YAu3 (Pmmn)
functional: B3LYP
average volume per atom: 21.2 Å3/atom

monoclinic TlGaSe2 (C2/c)
functional: vdW-DF3-opt2
remark: it relaxed far from the starting structure
average volume per atom: 28.0 Å3/atom
expt.: volume = 28.00 Å³/atom (diffraction)

antifluorite dimagnesium stannide (Fm-3m)
functional: vdW-DF2
average volume per atom: 27.8 Å3/atom
expt.: volume = 25.73 Å³/atom (diffraction)

Zn3P2S8 (P-4n2)
functional: B3LYP
average volume per atom: 23.1 Å3/atom
expt.: volume = 21.31 Å³/atom (diffraction)

half-Heusler MnNiSb (F-43m)
functional: DFT (PBE)
average volume per atom: 17.2 Å3/atom
expt.: volume = 17.16 Å³/atom (diffraction)

Zn2SiO4 (R-3)
functional: rev-vdW-DF2
average volume per atom: 12.7 Å3/atom
expt.: volume = 12.46 Å³/atom (diffraction)

Hg2SO4 (P2/c)
functional: r2SCAN meta-GGA
average volume per atom: 16.9 Å3/atom
expt.: volume = 16.61 Å³/atom (diffraction)

Cs2SnP2Se6 (P21/c)
functional: vdW-DF-cx
average volume per atom: 32.2 Å3/atom
expt.: volume = 32.97 Å³/atom (293 K, diffraction)

Ga4SnSe7 (Pc)
functional: r2SCAN meta-GGA
average volume per atom: 27.1 Å3/atom
expt.: volume = 26.25 Å³/atom (293 K, diffraction)

Fe4O5 (Cmcm)
functional: DFT (PBE)
average volume per atom: 9.9 Å3/atom
expt.: volume = 9.94 Å³/atom (diffraction)

α-lithium metaborate
functional: r²SCAN0
average volume per atom: 9.1 Å3/atom
expt.: volume = 9.26 Å³/atom (diffraction)

lillianite Pb3Bi2S6
functional: LAK
remark: it relaxed far from the starting structure
average volume per atom: 28.1 Å3/atom
expt.: volume = 25.89 Å³/atom (diffraction)